Calculated properties

When tetragonal TaSbSe5 (I4mm, No. 107) is calculated with PBEsol, the electronic density of states near the Fermi level (within about 0.2 eV) is 0.435 states/eV per atom. We ran PET-OMat-S (machine-learned potential) on CoNi2Cu (R3m) (remark: without LO-TO splitting) and found that its highest Γ-point phonon frequency is 293 1/cm. When tetragonal lead titanium oxide (PbTiO3) (I4/mcm, No. 140) is calculated with MACE-MPA-0 (machine-learned potential), the atomic volume is 12.6 Å^3/atom. Experiment gives PbTiO3 (P4mm) a volume of 12.63 Å³/atom (diffraction). We ran LDA on hexagonal indium(II) sulfide (InS) (P-6m2, No. 187) (at the lattice parameters of InSe) and found that its theoretical Eg (direct) is 0.147 eV. In experiments on unstrained InS (orthorhombic, Pnnm), the smallest direct gap is 2.58 eV (single crystal, 10 K, optical absorption). We ran PBE0@PBE on cubic barium metastannate ([001] axis strained uniaxially by -1%) and found that its theoretical Eg (direct) is 3.224 eV. When unstrained BaSnO3 (cubic perovskite, Pm-3m) is measured, the smallest direct gap is 3.57 eV (single crystal, 300 K, STEM-EELS). When trigonal Ta4CN (P312, No. 149) (+1.6% biaxial strain parallel to (11-20)) is calculated with PW91, the electronic density of states near the Fermi level (within about 0.4 eV) is 0.324 states/eV per atom. We ran PW91 on D022 NbGa3 and found that its electronic density of states near the Fermi level (within about 0.2 eV) is 0.163 states/eV per atom and its mean magnitude of the group velocity on the Fermi surface is 3.350 10⁵ m/s. When hexagonal Na2ZrWS4 (P-6m2, No. 187) (+1.5% biaxial strain parallel to (11-20)) is calculated with SCAN, the theoretical bandgap energy is 0.00 eV. When Mg3PAs (Cmme) (-1.2% uniaxial strain along [001]) is calculated with PBEsol, the longest Mg bond length in the first coordination shell is 2.673 Å and the average strain perpendicular to the loading direction is 0.294 %. We ran revPBE on rhombohedral Bi3Sb2Te5 (R-3m, No. 166) (under 6 GPa) and found that its electronic density of states near the Fermi level (within about 0.2 eV) is 0.522 states/eV per atom. When rhombohedral Sb2RuFeO6 (R3, No. 146) is calculated with HSE06 (remark: doubtful), the theoretical bandgap energy is 0.00 eV. When ZrNI (R-3m) (-1% biaxial strain in the (0001) plane) is calculated with MACE-MPA-0+D3(BJ) (machine-learned potential), the strain-induced change in total energy is 2.939 meV per atom and the ⟨σ∥⟩ (tension positive) is -2.307 GPa. When monoclinic Sn4S5Se3 (Cm, No. 8) (-4.5% biaxial strain parallel to (100)) is calculated with PBEsol, the a-axis length is 12.90 Å, the b is 7.212 Å, the unit-cell edge length c is 7.043 Å, the crystal density is 5.234 g/cc, the mean nearest-neighbour distance is 2.567 Å and the d_min(S–first shell) is 2.536 Å. When monoclinic SnGeO4 (P2/c, No. 13) (+2% biaxial strain parallel to (001)) is calculated with PBE, the conduction-band effective mass is 0.16 mₑ. When trigonal Ge2Sc2Te5 (P-3m1, No. 164) (biaxially strained by +2% in the (0001) plane, cell otherwise fixed) is calculated with LDA, the strain-induced change in total energy is 6.667 meV per atom and the ⟨σ∥⟩ (tension positive) is 1.990 GPa. When Ga3P2As (I-4m2) (on the lattice of In3P2As) is calculated with PET-OMAD-S (machine-learned potential), the compression modulus is 24 GPa.